DFT results

PBEsol gives a nanosheet of BiSbSe₂Te an electron affinity of 4.94 eV.

r2SCAN+D3(BJ) predicts that α-BeCl₂ (remark: doubtful) has a lattice constant a of 5.144 Å. As measured, it has a = 5.285, b = 9.807, c = 5.227 Å (diffraction, on the paper's own axes).